Simulation summary

TaHf$_{2}$LuO$_{8}$ (P1) by r2SCAN meta-GGA => volume per atom 11.6 Å^3/atom
LiAlF4 (I-4m2) by r2SCAN meta-GGA => volume per atom 11.0 Å^3/atom
LiSrP (Pnma) by GGA-PBE => net magnetization 0.00 μB per atom
NaCs$_{2}$P (P6$_{3}$/mmc) by LAK => net magnetization 0.00 μB per atom
Os$_{4}$PrB$_{4}$ (P4$_{2}$/nmc) by GGA-PBE (remark: 4f levels left out) => calculated E$_{g}$ 0.00 eV
V$_{2}$GaMn$_{3}$O$_{8}$ (P1) by r2SCAN meta-GGA => calculated smallest valence-to-conduction band separation at the same k-point 0.34 eV
PdCoF$_{4}$ (P2$_{1}$/c) by r²SCAN+U => formation energy from the elements -1.88 eV/atom
Al$_{2}$CoLa$_{2}$O$_{7}$ (P-42$_{1}$m) by r²SCAN+U => formation energy from the elements -3.21 eV/atom
Pd$_{3}$Zr (Pm-3m) by the RPA on formation and cohesion (on PBEsol's orbitals) (remark: from hcp Zr) => compound formation energy from RPA total energies -0.85 eV/atom [experiment: Pd3Zr (P63/mmc): formation enthalpy -337.6 kJ/mol (powder, direct synthesis calorimetry)]
CdBrCl (R3m) by GGA-PBE => net magnetization 0.00 μB per atom
AlRhCoNb (F-43m) by r2SCAN meta-GGA => crystal density 8.23 g/cm3, energy relative to the most stable decomposition products 38 meV/atom, cohesive energy 5.66 eV/atom, DOS at the Fermi level 0.13 per eV per atom
Hf$_{2}$NaRb$_{3}$S$_{6}$ (C2/m) by r2SCAN meta-GGA => volume per atom 25.2 Å^3/atom
UAuTe (Pnma) by r2SCAN meta-GGA => maximum magnetic moment on an individual atom 2.68 μ_B, magnetization 0.42 T, unsigned degree of spin polarisation at E$_{F}$ 97 %, ferromagnetic stabilization energy relative to the lowest competing magnetic order 21 meV per magnetic atom
AuNaSb (P6$_{3}$/mmc) by r2SCAN meta-GGA => volume per atom 25.7 Å^3/atom
CaY2HfO6 (R3) by HSE06 hybrid DFT => calculated E$_{g}$ 6.41 eV
NbLi$_{2}$NaO$_{4}$ (Pmn2$_{1}$) by r2SCAN meta-GGA => volume per atom 12.4 Å^3/atom
PdAg2S (Cmcm) by r2SCAN meta-GGA => calculated E$_{g}$ 0.00 eV
CrFe$_{4}$O$_{8}$ (R3m) by r²SCAN+U => calculated smallest valence-to-conduction band separation at the same k-point 1.18 eV
Bi$_{5}$Mn$_{4}$Sr (P6$_{3}$/mmc) by r2SCAN meta-GGA => formation energy from the elements -0.21 eV/atom
K2FeP2 (Ibam) by a learned potential => ΔE from this crystal to the lowest-energy alternative found by structure search (both optimized with a machine-learned interatomic potential) -17 meV/atom
Ti$_{2}$Cd$_{2}$AgF$_{14}$ (P2$_{1}$) by r²SCAN+U => net magnetization 0.00 μB per atom
Li3V2O5 (P1) by r²SCAN+U => volume per atom 8.6 Å^3/atom
LaRe4B4 (P42/n) by r2SCAN meta-GGA => crystal density 12.96 g/cm3, energy relative to the most stable decomposition products 38 meV/atom, cohesive energy 6.90 eV/atom, DOS at the Fermi level 0.47 per eV per atom
Ta$_{3}$NaO$_{6}$ (Immm) by r2SCAN meta-GGA => crystal density 9.30 g/cm3, energy relative to the most stable decomposition products -17 meV/atom, cohesive energy 7.01 eV/atom, DOS at the Fermi level 0.11 per eV per atom